Computed values

r2SCAN+D3(BJ) predicts that monoclinic S$_{4}$Se$_{2}$Sn$_{2}$Zr (Cm) has a lattice constant a of 13.65 Å, a lattice constant b of 3.717 Å, a lattice constant c of 8.958 Å, a density of 4.660 g/cm³, a mean distance to the nearest neighbour of 2.576 Å and a β of the conventional cell of 105.4 °.

r2SCAN+D3(BJ) gives 1T-niobium(IV) telluride (ε_[11$\bar{2}$0] = +1.5%, uniaxial) a lattice constant a of 3.693 Å, a lattice constant c of 6.821 Å, a density of 7.110 g/cm³, a mean distance to the nearest neighbour of 2.794 Å, a shortest distance from Nb to its first shell of neighbours of 2.794 Å and a longest distance from Nb to its first shell of neighbours of 2.803 Å. As measured, NbTe2 (P-3m1) has a = 3.66 Å (nanostructure). As measured, unstrained NbTe2 (C2/m) has a density of 7.6 g/cm³.

r2SCAN predicts that orthorhombic C$_{3}$GeSi$_{4}$ (Pmm2) (-1% equibiaxial strain in (001)) has a lattice constant a of 3.091 Å, a lattice constant b of 6.682 Å, a lattice constant c of 4.707 Å, a density of 3.775 g/cm³, a mean distance to the nearest neighbour of 1.951 Å and a shortest distance from Ge to its first shell of neighbours of 2.289 Å.

r2SCAN gives tetragonal CoNb$_{2}$ (I4/mcm) (-1.5% equibiaxial strain in (110)) a lattice constant a of 6.091 Å, a lattice constant c of 4.925 Å, a density of 8.901 g/cm³, a mean distance to the nearest neighbour of 2.553 Å, a shortest distance from Nb to its first shell of neighbours of 2.574 Å and a longest distance from Nb to its first shell of neighbours of 3.276 Å.

r2SCAN gives orthorhombic potassium metaniobate (+1.2% equibiaxial strain in (001)) a lattice constant a of 4.013 Å, a lattice constant b of 5.784 Å, a lattice constant c of 5.701 Å, a density of 4.517 g/cm³, a mean distance to the nearest neighbour of 2.074 Å and a shortest distance from K to its first shell of neighbours of 2.735 Å. Experimentally, KNbO3 (Amm2) has a = 3.971, b = 5.697, c = 5.72 Å (diffraction, on the paper's own axes). Experimentally, unstrained KNbO3 (Amm2) has a density of 4.64 g/cm³ (298 K).

HSE06 gives monoclinic Ag$_{2}$K$_{2}$S$_{4}$Th (C2/m) (ε_[100] = -1.6%, uniaxial) a lattice constant a of 14.91 Å, a lattice constant b of 4.193 Å, a lattice constant c of 7.757 Å, a density of 4.779 g/cm³, a mean distance to the nearest neighbour of 2.743 Å and a shortest distance from Ag to its first shell of neighbours of 2.536 Å.

r2SCAN predicts that rhombohedral lanthanum iron oxide (ε_[0001] = -1%, uniaxial) has a lattice constant a of 5.623 Å, a lattice constant c of 13.31 Å, a density of 6.638 g/cm³, a mean distance to the nearest neighbour of 2.087 Å, a shortest distance from Fe to its first shell of neighbours of 2.008 Å and a longest distance from Fe to its first shell of neighbours of 2.008 Å. In experiments on unstrained LaFeO3 (orthorhombic, Pnma), the density is 6.63 g/cm³.

HSE06 gives Cs2AgBiBr6 (Fm-3m) (at 6 GPa) a lattice constant a of 10.78 Å, a density of 5.638 g/cm³, a mean distance to the nearest neighbour of 2.889 Å, a shortest distance from Bi to its first shell of neighbours of 2.742 Å, a longest distance from Bi to its first shell of neighbours of 2.742 Å and a change in volume of -15.83 %. In experiments on Cs2AgBiBr6 (cubic double perovskite, Fm-3m) at ambient pressure, a = 11.25 Å (single crystal, 298 K).

r2SCAN predicts that tetragonal Mo$_{3}$TiV$_{4}$ (P4/mmm) has a lattice constant a of 4.331 Å, a lattice constant c of 6.160 Å, a density of 7.754 g/cm³ and a mean distance to the nearest neighbour of 2.645 Å.

r2SCAN predicts that tetragonal BaNiSi (P4/nmm) has a lattice constant a of 4.047 Å, a lattice constant c of 9.964 Å, a density of 4.560 g/cm³, a mean distance to the nearest neighbour of 2.638 Å and a mean distance from Ba to its 13 nearest neighbours of 3.640 Å.

HSE06 predicts that trigonal CsGeI$_{6}$Sb (P312) has a lattice constant a of 7.758 Å, a lattice constant c of 8.811 Å, a density of 3.937 g/cm³, a mean distance to the nearest neighbour of 3.114 Å, a shortest distance from Sb to its first shell of neighbours of 3.027 Å and a longest distance from Sb to its first shell of neighbours of 3.027 Å.

r2SCAN gives ScAl2N3 (P3m1) (at 4 GPa) a lattice constant a of 3.171 Å, a lattice constant c of 7.919 Å, a density of 3.394 g/cm³, a mean distance to the nearest neighbour of 1.909 Å, a shortest distance from N to its first shell of neighbours of 1.873 Å and a longest distance from N to its first shell of neighbours of 2.131 Å.

PBEsol gives wurtzite cadmium monoxide (P6$_{3}$mc) a lattice constant a of 3.637 Å, a lattice constant c of 5.687 Å, a density of 6.544 g/cm³, a mean distance to the nearest neighbour of 2.192 Å and a mean distance from O to its 4 nearest neighbours of 2.198 Å. In experiments on CdO (rock-salt, Fm-3m), the density is 8.15 g/cm³.

r2SCAN+D3(BJ) predicts that NbOCl2Br (C2/m) (at 8 GPa) has a lattice constant a of 11.62 Å, a lattice constant b of 3.736 Å, a lattice constant c of 10.20 Å, a density of 4.449 g/cm³, a mean distance to the nearest neighbour of 2.187 Å and a shortest distance from O to its first shell of neighbours of 1.889 Å.

r2SCAN predicts that trigonal C$_{3}$N$_{3}$NbTi$_{5}$ (P3m1) has a lattice constant a of 3.043 Å, a lattice constant c of 14.98 Å, a density of 5.671 g/cm³ and a mean distance to the nearest neighbour of 2.144 Å.

r2SCAN predicts that monoclinic AgBaBiSe$_{3}$ (P2$_{1}$/m) has a lattice constant a of 8.825 Å, a lattice constant b of 4.323 Å, a lattice constant c of 9.528 Å, a density of 6.531 g/cm³, a mean distance to the nearest neighbour of 2.889 Å and a β of the conventional cell of 104.8 °.